Simulation summary

CHCCH* fragmentation step giving CHC* + CH* on an Mo(110) slab
functional: rev-vdW-DF2
remark: this method missed its lab check
activation barrier relative to the adsorbed reactant: 0.51 eV

amorphous-phase InGaZnO4, Ga atom (neighbours O at 1.79, 1.85, 1.88 and 1.92 Å; nearest metal Ga at 3.09 Å; 2.33 Å from the defect) at interstitial H (charge +1; as a hydroxyl; nearest metals Zn at 2.2 Å, Ga at 2.3 Å, In at 2.4 Å, In at 2.6 Å and Zn at 2.7 Å)
functional: LAK ΔSCF on r2SCAN geometries
remark: not checked against measurements; a learned potential made the glass; without the cell's charged background, about 0.2 eV higher per unit of positive charge
Ga 2p core-level binding energy shift relative to the Ga average in the defect-free film: 0.64 eV

SiO2 (amorphous, OH surface density 4.1/nm²), etch step (*O)2SiF2 + HF(g) + MeOH(g) → (*O)SiF3 + *OH + CH3OH(g) (HF breaking the Si-O back bond, with MeOH as the proton's relay; once the site has reacted with 1 HF), at the Si that starts bonded to F at 1.57, F at 1.58, O at 1.60 and O at 1.61 Å, whose 1.61 Å bond breaks, 1.45 nm² cell
functional: transition-state theory on HSE06-D3(BJ)//r2SCAN+rVV10
remark: r2SCAN+rVV10 missed its lab check on barriers; a higher saddle may lie on the way; one patch of a glass that a learned potential made; one site of one small amorphous model; the products lie above the transition state; the surface is metastable, as it has a lower form
common logarithm of the rate coefficient in s⁻¹ for crossing the barrier from the adsorbed state at 25 °C: 1.3
common logarithm of the rate coefficient in s⁻¹ for crossing the barrier from the adsorbed state at 250 °C: 5.7
common logarithm of the rate coefficient in s⁻¹ for crossing the barrier from the adsorbed state at 600 °C: 8.0

wurtzite-type AlN with indium substituted on 8.33% of the cation sites, (0001) film at +3% biaxial strain, one quasi-random Al44In4N48 cell, single domain
functional: PBEsol
remark: not checked against measurements
elastic constant C11: 311 GPa
elastic constant C12: 94 GPa
elastic constant C13: 102 GPa
elastic constant C33: 263 GPa
elastic constant C44: 112 GPa

gas-phase reaction HCl + cyclo[NHSiH2NHSiH2] → NH2SiH2NHSiH2Cl, second reactant: a molecular model of a silazane ring of two Si; surface modeled: silicon nitride
functional: ωB97X-D3(BJ)
product Hirshfeld net charge on the reaction-site Si: 0.38 e

amorphous Si3N4 with 4.3 NH2 and 4.3 NH per nm², reaction [C2H3O2]* + Ru(cymene)(chd) → [C2H3O2]Ru(cymene)* + chd (Ru(cymene)(chd) = (1,3-cyclohexadiene)(p-cymene)ruthenium) at a full inhibitor layer of acetic acid (bound by AcOH + NH2* → C2H3O2* + NH3; 4.3 per nm²), 1.16 nm² cell, gas at 10 Pa
functional: transition-state theory on HSE06-D3(BJ)//r2SCAN+rVV10
remark: not checked against measurements; from a constrained structure, not a true saddle; its edge-sharing tetrahedra may be unusually reactive; one patch of a glass that a learned potential made; the slab has a lower form; the true top may be higher; with estimated vibrations
Arrhenius activation energy of the reaction from the adsorbed state at 250 °C: 3.60 eV
log10 k_fwd (k_fwd in s⁻¹, adsorbed reactant) at 250 °C: -20.4
lg of the reactive collision probability at the surface at 250 °C: -31.0

Ti2InC in P63/mmc
functional: PBEsol
remark: not checked against measurements
λ: 0.125
electron–phonon transport coupling parameter λ_tr for current along a: 0.144
c-axis transport electron–phonon coupling constant: 0.133
logarithmically averaged phonon energy ħω_log: 30.6 meV

C on Si's site near the interface of nitrided SiO2 on 4H-SiC(11-20), 3.7 Å into the 4H-SiC from interface 2, at a site bonded to 4 C
functional: HISS
remark: one site in one model; the same calculation in HSE06 missed its lab check
defect level (+1/0) above E_V of 4H-SiC: 0.23 eV
defect level (0/-1) above E_V of 4H-SiC: 3.64 eV

reaction Ru(Me-amd)2(CO)2* → Ru(Me-amd)2(CO)* + CO* on Ru(0001) precovered with 12.6 Si per nm², 1.59 nm² cell, Me-amd: N,N'-dimethylacetamidinate
functional: harmonic transition-state theory on r2SCAN+rVV10//rev-vdW-DF2
remark: the same calculation in rev-vdW-DF2 missed its lab check on clean surfaces' barriers; the layer has a lower arrangement that the search missed; the surface itself rearranges; the layer rearranges into a lower form than its reference; the search may have missed a lower arrangement of the layer; DFT didn't follow the whole path; may be too fast, as any rise to the separated fragments isn't counted
log10 of the reactive sticking probability at 300 °C: -2.9

zinc-blende InSb in F-43m, interstitial As
functional: DD-RSH-CAM
remark: a lower state may be missing; this method missed its lab check
most positive stable charge: 1 e
lowest stable defect charge state: 0.00 e

aqueous cleavage of the Si-H bond of Si(OSiH3)3-H (a cluster model of silicon's native oxide) by water, 3 further explicit waters, in pure water, associative path
functional: LC-ωPBE-D3(BJ)/SMD//B3LYP-D4
remark: this method missed its lab check
Gibbs free energy barrier at 25 °C (largest rise from the reactants or any preceding minimum): 112.8 kJ mol⁻¹
log10 of the Eyring rate constant per bond (s⁻¹) in pure water at 25 °C: -7.0

Ruddlesden-Popper Sr4Ti3O10 with 2 Sr replaced by La and 2 Ti replaced by Al per 2 formula units, lowest arrangement found, stress-free, space group P1, the ideal Ruddlesden-Popper cell's axes a ≤ b
functional: PBEsol
remark: not checked against measurements; functionals disagree on whether it's polar; the cell is polar, so this may be a frozen ferroelectric's response; includes local shifts around the defects
polarization P from ionic displacements and formal charges: 1.4 μC/cm²

Yb_Al substitutional defect at the 180° DW on (10-10) in wz-AlN, the zigzag inversion boundary IDB*, charge 0, one defect per 93 Å² of wall
functional: PBEsol on r2SCAN+rVV10 geometries
remark: not checked against measurements
binding energy of the defect to the domain wall, positive for attraction: 0.050 eV
abs(ΔE) between the two domains: 0.000 eV

amorphous Ga-Zn oxide (Ga:Zn = 1:2), O atom (neighbours Zn at 1.86 Å (which has 3 O), Ga at 1.87 Å (4 O), Ga at 1.97 Å (4 O); 2.21 Å from the defect) at an O vacancy (charge +2; the missing O was bonded to 1 Ga and 3 Zn; nearest metals Ga at 2.1 Å, Zn at 2.2 Å, Zn at 2.4 Å, Zn at 3.1 Å and Zn at 3.1 Å)
functional: r2SCAN ΔSCF
remark: not checked against measurements; a learned potential made the glass; without the cell's charged background, about 0.2 eV higher per unit of positive charge
O 1s core-level binding energy shift relative to the O average in the defect-free film: 0.61 eV

surface decomposition of N(CH3)3* to CH3N(CH2)CH3* + H* on the Al termination of θ-CuAl2(001)
functional: optB88-vdW//rev-vdW-DF2
remark: the same calculation in rev-vdW-DF2 missed its lab check
activation barrier relative to the adsorbed reactant: 1.51 eV
E_TS relative to the gas-phase reactant: 0.47 eV

elementary step cyclo[CH2CH2CH2CH2CH2CH2]* → cyclo[CH2CH2CH2CH2CH2CH]* + H* on the Ir(111) surface
functional: r2SCAN+rVV10//rev-vdW-DF2
remark: the same calculation in rev-vdW-DF2 missed its lab check
activation barrier relative to the adsorbed reactant: 0.58 eV
E_TS relative to the gas-phase reactant: -0.33 eV

L10 CuAu in P4/mmm
functional: PBEsol
remark: the lattice has imaginary phonons at 295 K in one or more functionals
length of lattice vector a: 2.8138 Å
c lattice constant: 3.5899 Å
lab value: a = 2.8, c = 3.67 Å (diffraction)

the gas-phase dissociative ionization e⁻ + SnF2 → SnF + F⁺ + 2 e⁻
functional: PBE0-D3(BJ)//ωB97X-D3(BJ)
remark: not checked against measurements
E_th (thermochemical, 0 K): 22.53 eV

cleavage of the Si–O bond by HF in water for the Si(OH)3-OSi(OH)3 cluster model of SiO2, 3 further explicit waters, etchant at 1 mol/L, associative path
functional: ωB97M-V/SMD//B3LYP-D4
remark: this method missed its lab check; the change with temperature is unreliable
Gibbs free energy barrier at 80 °C (largest rise from the reactants or any preceding minimum): 70.4 kJ mol⁻¹
log10(k_Eyring/s⁻¹) per bond at 80 °C with 1 mol/L etchant: 2.4

pristine TiN(100), surface Ti atom (bonded to 5 N, and to O of the adsorbate; 0.2 Å above the adsorbate-free surface's top heavy atom; one of 2 alike) beside reacted H2O2 (split into 2 × OH (on Ti)), coverage 0.86 per nm²
functional: r2SCAN ΔSCF on r2SCAN+rVV10 geometries
remark: its lab check passed, but had no case like this; other products may be lower
Ti 2p3/2 core-level shift with respect to the substrate line: 0.85 eV
initial-state component of the Ti 2p3/2 binding energy shift with respect to the substrate line: 0.65 eV
core-hole screening contribution to the Ti 2p3/2 BE shift relative to the substrate signal: 0.20 eV

gaseous CuCl(PH3), name: chloro(phosphine)copper
functional: B2GP-PLYP-D3(BJ)//ωB97X-D3(BJ)
remark: not checked against measurements; the double hybrid and the other functionals disagree; an electronic state is unsure
IP_ad: 10.22 eV

Ir(Me-amd)(CO) adsorbed on Al/Ir-terminated IrAl(110), Me-amd: N,N'-dimethylacetamidinate
functional: rev-vdW-DF2
net Bader charge of the adsorbate: -1.18 e
ΔΦ (after minus before adsorption) at one adsorbate per 1.02 nm²: -1.08 eV
ω_max of the adsorbate (harmonic): 3075 1/cm

gas-phase reaction Si(CH3)3(N(CH3)2) + SiH3NHSiH3 → Si(CH3)3(N(SiH3)2) + HN(CH3)2, second reactant: a molecular model of an imide bridge; surface modeled: silicon nitride
functional: PBE0-D3(BJ)//ωB97X-D3(BJ)
remark: not checked against measurements
enthalpy barrier at 298 K with respect to the free reactants on the singlet potential energy surface: 94.6 kJ mol⁻¹

electron-impact cracking of CF3CF2CHF2 gas to CHF2CFCF3⁺ + F + 2e⁻, parent molecule: 1,1,1,2,2,3,3-heptafluoropropane
functional: r2SCAN-D4//ωB97X-D3(BJ)
E_th (thermochemical, 0 K): 14.59 eV

cobalt disilicide in Fm-3m, W impurity, rich limits set by the pure elements or spontaneous vacancies, ignoring other compounds
functional: optB86b-vdW on r2SCAN geometries
remark: not checked against measurements
activation energy for interstitial diffusion at equilibrium under Co-rich conditions, referenced to the most stable site: 3.59 eV
activation energy for interstitial diffusion at equilibrium under Si-rich conditions, referenced to the most stable site: 2.99 eV

gas-phase reaction Hf(CH3O)(MeCp)2(CH3) + Si(NH2)4 → Hf(NHSi(NH2)3)(MeCp)2(CH3) + CH3OH, second reactant: a molecular model of an amino group; surface modeled: silicon nitride
functional: ωB97M-V//ωB97X-D3(BJ)
remark: not checked against measurements
enthalpy barrier at 298 K with respect to the free reactants on the singlet potential energy surface: 56.7 kJ mol⁻¹

amorphous oxide with a metal composition of In:Ga:Zn = 4:1:1, O atom (bonded to 2 In and 1 Ga at 1.86 to 2.14 Å), defect-free, quenched sample 4
functional: r2SCAN
remark: such values missed their lab check; a learned potential made the glass
nuclear quadrupole coupling constant C_Q of ¹⁷O: 5.41 MHz
EFG asymmetry parameter η: 0.15

2L-ZrSe2 (antiparallel, AbC AcB → AbC BaC sliding), at -2% biaxial strain, sites lettered from the bottom, anions in capitals
functional: r2SCAN+rVV10
remark: not checked against measurements
formation energy of a shear domain wall within the FK model: 0.650 eV/nm
tensile domain-wall energy per unit length in the FK model: 1.042 eV/nm
width of a tensile domain wall in the Frenkel–Kontorova model: 7.45 nm

the aqueous cleavage of the Si-O bond of SiH2(OSiH3)-OSiH3 (a cluster model of hydrogen silsesquioxane) by HF, 3 further explicit waters, etchant at 1 mol/L, associative path
functional: PBE0-D3(BJ)/SMD//B3LYP-D4
remark: this method missed its lab check; the change with temperature is unreliable
log10(k_Eyring/s⁻¹) per bond at 80 °C with 1 mol/L etchant: 3.8

F at the coincidence interface of Ir(111) with O-terminated α-quartz SiO2(0001), one solute atom per 0.83 nm², matched at 13:4 surface cells, rotated by 13.9°, SiO2 strained by -0.4% and -0.4%
functional: PBEsol
remark: not checked against measurements; an idealized interface, with no sites tried inside the SiO2; the partner has distorted; a lower, rearranged form isn't counted
energy change on moving the solute from a substitutional site in bulk Ir to the most stable segregation site: -4.10 eV

In1 Pd1 Y1 in P-62m, r2SCAN structure
functional: r2SCAN+SOC + Boltzmann transport with a constant mean free path
remark: not checked against measurements
orbital magnetoresistance with the field perpendicular to the current (three-axis average, field × mean free path = 100 T nm): 3.0 %
orbital magnetoresistance with the field perpendicular to the current (three-axis average, field × mean free path = 1000 T nm): 59 %
longitudinal orbital magnetoresistance Δρ/ρ at Bℓ = 100 T nm, averaged over three axes: 1.2 %
longitudinal orbital magnetoresistance Δρ/ρ at Bℓ = 1000 T nm, averaged over three axes: 20 %

Si(100)-(2×1), with one F on each dimer atom, etch step (*Si)2SnF2 + HF(g) → (*Si)SnF3 + *SiH (HF breaking the Sn-Si back bond; once the site has reacted with 1 F2; Sn in place of the reacting Si atom), 1.18 nm² cell
functional: r2SCAN+rVV10
remark: its k-points omit Γ, so the gap may be too wide
E_HOMO − E_vac of the slab before reaction: -6.92 eV
E_LUMO (slab, before reaction, vs. vacuum): -5.52 eV